Calculated properties

HSEsol gives a film, in (101) orientation, of Sc$_{2}$BiO$_{4}$Br (roughly 7 angstroms thick, using the ordered phase's crystallographic axes, outermost oxygen atoms replaced by sulfur) a valence band maximum below the vacuum level of 7.22 eV.

PBE0@PBE predicts that a sheet of InGa2Se2S [Cm] (2 layers) (remark: doubtful) has a valence band maximum below the vacuum level of 6.36 eV.

LDA predicts that an atomically thin sheet of bismuth telluride [R$\bar{3}$m, no. 166] (2L) has a valence band maximum below the vacuum level of 5.23 eV. Measurements on Bi2Te3 (R-3m) find an ionisation energy of 5.3 eV (photoemission threshold).

HSE06@PBE gives an atomically thin sheet of Ga$_{2}$TeSe (remark: doubtful) a valence band maximum below the vacuum level of 5.82 eV.

rev-vdW-DF2 gives a sheet of WSSe [Cm] (1 layer) (remark: doubtful) a valence band maximum below the vacuum level of 5.50 eV.

r²SCAN+D3(BJ) predicts that a sheet of In3Se2S [Cm] (1 layer) (remark: doubtful) has a valence band maximum below the vacuum level of 6.39 eV.

HSE06@PBE gives the sodium sulphide (001) surface [Pnma, no. 62] (t$_{film}$ = 12.5 Å) a valence band maximum below the vacuum level of 4.66 eV.

GGA-PBEsol predicts that the SnSi$_{2}$CGe$_{2}$ (11$\bar{2}$0) surface [P3m1, no. 156] (t$_{film}$ = 7.6 Å) has a valence band maximum below the vacuum level of 4.63 eV.

GGA-PBE gives the (100) surface of tetragonal SrTiO3 [I4/mcm] (11.1 Å film) a valence band maximum below the vacuum level of 6.17 eV. As measured, SrTiO3 (cubic perovskite, Pm-3m) has an ionisation energy of 7.5 eV ((001) face, photoelectron spectroscopy).

GGA-PBE gives a (100)-oriented surface of manganese niobium oxide (MnNbO$_{4}$) [I$\bar{4}$m2, no. 119] (t$_{film}$ = 7.9 Å) a valence band maximum below the vacuum level of 5.73 eV.

GGA-PBE predicts that the rock-salt aluminum nitride (001) surface (t$_{film}$ = 10.1 Å) has a valence band maximum below the vacuum level of 4.81 eV. Experiment gives AlN (P63mc) an ionisation energy of 9.5 eV (air-exposed epitaxial film, unchanged after sputter and anneal, synchrotron ARUPS).

r²SCAN predicts that an atomically thin sheet of hafnium zirconium sulfide (Hf$_{2}$Zr$_{3}$S$_{10}$) [C2/m, no. 12] (2L) has a valence band maximum below the vacuum level of 6.74 eV.

LDA predicts that the hafnium titanate (110) surface [Pmc2$_{1}$, no. 26] (t$_{film}$ = 10.7 Å) has a valence band maximum below the vacuum level of 7.71 eV.

r²SCAN predicts that the hexagonal cadmium selenide (10$\bar{1}$0) surface (t$_{film}$ = 7.6 Å) has a valence band maximum below the vacuum level of 5.98 eV. Experiment gives CdSe (P63mc) an ionisation energy of 6.62 eV (photoemission).

GGA-PBE predicts that an atomically thin sheet of Bi$_{2}$AsSb$_{3}$Se$_{4}$Te$_{5}$ (remark: doubtful) has a valence band maximum below the vacuum level of 4.90 eV.

LDA predicts that an atomically thin sheet of W$_{2}$Se$_{3}$Te [Pmc2$_{1}$, no. 26] (2L) (remark: doubtful) has a valence band maximum below the vacuum level of 5.42 eV.

HSE03 gives the (11-20) surface of TiSiC2 [P3m1] (8.1 Å film) a valence band maximum below the vacuum level of 4.61 eV.

GGA-PBEsol gives an atomically thin sheet of ferric chloride (remark: not the ground state) a valence band maximum below the vacuum level of 7.00 eV.

GGA-PBE gives the SnSiGe$_{2}$ (11$\bar{2}$0) surface [R3m, no. 160] (4.2-Å-thick slab passivated with hydrogen) a valence band maximum below the vacuum level of 5.01 eV.

r²SCAN+D3(BJ) predicts that the 2H-ScCuO$_{2}$ (11$\bar{2}$0) surface [P6$_{3}$/mmc, no. 194] (t$_{film}$ = 8.1 Å) has a valence band maximum below the vacuum level of 4.17 eV.

WC gives a (11$\bar{2}$0)-oriented surface of lithium cadmium zinc phosphide (Li$_{2}$CdZnP$_{2}$) [R3m, no. 160] (t$_{film}$ = 6.3 Å) a valence band maximum below the vacuum level of 4.22 eV.

HSEsol predicts that the (101) surface of Bi2O2Se [I4/mmm] (11.2 Å film) has a valence band maximum below the vacuum level of 5.18 eV. Experiment gives Bi2O2Se (I4/mmm) an ionisation energy of 5.1 eV (n-type, valence band level).

r²SCAN+rVV10 predicts that a sheet of Sn2SeTe [C2/m] (1 layer) has a valence band maximum below the vacuum level of 4.26 eV.

HSE gives a film, in (11$\bar{2}$0) orientation, of strontium nitride fluoride (~8 Å thick ({110} of the parent cubic lattice), outermost F replaced by H) a valence band maximum below the vacuum level of 2.80 eV.